r²SCAN predicts that Co(Mo) in powellite (calcium molybdenum oxide) (1 of 4 replaced) has a lattice constant a of 5.196 Å, a lattice parameter c of 11.41 Å, an average of the 4 shortest interatomic distances from the doping site of 1.677 Å and a change in average atomic volume of -0.900 %.
PBEsol gives Ga substituting for Ge in Mn6Ge2P (space group P-62m) (1 in 6) a lattice constant a of 6.402 Å, a lattice parameter c of 3.008 Å, an average of the 9 shortest interatomic distances from the doping site of 2.491 Å and a change in average atomic volume of -0.294 %.
r²SCAN gives Al(Cd) (site 4 of 4) in ZnCd₄S₄Te (space group R3m) (1 of 16 replaced) a lattice constant a of 4.174 Å, a lattice parameter c of 51.42 Å, an average of the 4 shortest interatomic distances from the doping site of 2.312 Å and a change in average atomic volume of -0.340 %.
r²SCAN+D3(BJ) gives SnZrS₃Se (space group Pmn2₁) a lattice constant a of 3.699 Å, a b of 6.501 Å and a lattice parameter c of 12.01 Å.
r²SCAN gives Cd(Nb) in D022 Pd₃Nb (space group I4/mmm) (dopant: Cd, 20%) a lattice constant a of 3.933 Å, a lattice parameter c of 7.968 Å, an average of the 12 shortest interatomic distances from the doping site of 2.836 Å and a change in average atomic volume of 0.897 %.
r²SCAN predicts that Ta substituting for Mo in Mo3Se4 (space group R-3) (1 in 12) has a lattice constant a of 9.737 Å, a lattice parameter c of 11.30 Å, an average of the 9 shortest interatomic distances from the doping site of 2.753 Å and a change in average atomic volume of -0.744 %.
r²SCAN gives FrHPo (space group Amm2) a lattice constant a of 6.614 Å, a b of 6.416 Å and a lattice parameter c of 11.18 Å.
r²SCAN gives Bi₂CdRa₂ (space group Ibam) a lattice constant a of 7.672 Å, a b of 15.03 Å and a lattice parameter c of 7.449 Å.
HSE06 predicts that Ru(Si) in dimagnesium silicate (Mg₂SiO₄) (space group Cmc2₁) (1 of 6 replaced) has a lattice constant a of 2.798 Å, a b of 9.422 Å, a lattice parameter c of 9.431 Å, an average of the 6 shortest interatomic distances from the doping site of 1.977 Å and a change in average atomic volume of 2.739 %.
r²SCAN gives Te substituting for Sb in MgTiNi2Sb2 (space group I-42d) (6.25% Te) a lattice constant a of 5.956 Å, a lattice parameter c of 11.93 Å, an average of the 10 shortest interatomic distances from the doping site of 2.838 Å and a change in average atomic volume of 0.125 %.
r²SCAN gives Hg(Al) in AlTa₃C₂ (space group P6₃/mmc) (dopant: Hg, 25%) a lattice constant a of 3.100 Å, a lattice parameter c of 19.32 Å, an average of the 12 shortest interatomic distances from the doping site of 3.064 Å and a change in average atomic volume of 1.477 %.
r²SCAN+D3(BJ) predicts that Cl(S) (next to 1 Nb and 2 Ta) in WNb₂TaS₈ (space group Pmm2) (1 of 16 replaced) has a lattice constant a of 3.287 Å, a b of 12.28 Å, a lattice parameter c of 5.704 Å, an average of the 3 shortest interatomic distances from the doping site of 2.573 Å and a change in average atomic volume of 0.052 %.
PBEsol predicts that Mn substituting for Ag (3-fold site) in Ag2SiS3 (space group P21/c) (1 in 8) has a lattice constant a of 6.563 Å, a b of 6.514 Å, a lattice parameter c of 13.10 Å, an average of the 3 shortest interatomic distances from the doping site of 2.321 Å and a change in average atomic volume of -0.055 %.
HSE06 gives O(Se) in chalcopyrite silver aluminum diselenide (space group I-42d) (1 of 16 replaced) a lattice constant a of 6.026 Å, a lattice parameter c of 10.80 Å, an average of the 4 shortest interatomic distances from the doping site of 2.553 Å and a change in average atomic volume of -1.203 %.
In the lab, Mn2LuGe2 (I4/mmm) shows a = 3.939, c = 10.809 Å (300 K). PBEsol gives Mn₂LuGe₂ (space group I4/mmm) a lattice constant a of 3.836 Å, a lattice parameter c of 10.61 Å, a D_calc of 9.144 g/cc, a ⟨dNN⟩ of 2.501 Å and a shortest interatomic distance of 2.379 Å.
Experimentally, BiAlO3 (R3c) has a = 5.375, c = 13.391 Å (powder). r²SCAN gives rhombohedral BiAlO3 (space group R3c) a lattice constant a of 5.369 Å and a lattice parameter c of 13.32 Å.
r²SCAN gives Si(Rh) in Rh₃W (space group P6₃/mmc) (1 of 18 replaced) a lattice constant a of 5.460 Å, a lattice parameter c of 4.351 Å, an average of the 12 shortest interatomic distances from the doping site of 2.696 Å and a change in average atomic volume of -0.144 %.
PBEsol gives Co substituting for Ca in CaF2 (space group Fm-3m) (1 in 8) a lattice constant a of 5.362 Å, an average of the 8 shortest interatomic distances from the doping site of 2.230 Å and a change in average atomic volume of -3.188 %.
rVV10 predicts that Si substituting for S in 2H-TaS2 (space group P63/mmc) (1 in 16) has a lattice constant a of 3.355 Å, a lattice parameter c of 11.80 Å, an average of the 3 shortest interatomic distances from the doping site of 2.708 Å and a change in average atomic volume of -3.215 %.
r²SCAN predicts that Pt(Zn) (site 2 of 3) in Mo₂Zn₃O₉ (space group P2₁/m) (1 of 6 replaced) has a lattice constant a of 7.899 Å, a b of 6.949 Å, a lattice parameter c of 8.848 Å, an average of the 5 shortest interatomic distances from the doping site of 2.185 Å and a change in average atomic volume of 2.018 %.
r²SCAN gives In₂ZnMg₃ (space group P4/mmm) a lattice constant a of 3.148 Å, a lattice parameter c of 12.67 Å, a D_calc of 4.868 g/cc, a ⟨dNN⟩ of 2.997 Å and a shortest interatomic distance of 2.847 Å.
r²SCAN+D3(BJ) gives Zr(Sn) in SnHf₂SSe₅ (space group P3m1) (1 of 4 replaced) a lattice constant a of 3.755 Å, a lattice parameter c of 18.54 Å, an average of the 6 shortest interatomic distances from the doping site of 2.695 Å and a change in average atomic volume of -0.045 %.
r²SCAN gives Sc5Co4Ga (space group P4/mmm) a lattice constant a of 3.169 Å, a lattice parameter c of 16.16 Å, a D_calc of 5.426 g/cc, a ⟨dNN⟩ of 2.722 Å and a shortest interatomic distance of 2.672 Å.
r²SCAN gives Ge(In) (next to 2 In and 10 Sr) in In₃Sr₇O₂ (space group P2/m) (1 of 6 replaced) a lattice constant a of 5.122 Å, a b of 5.227 Å, a lattice parameter c of 12.84 Å, an average of the 12 shortest interatomic distances from the doping site of 3.565 Å and a change in average atomic volume of -1.778 %.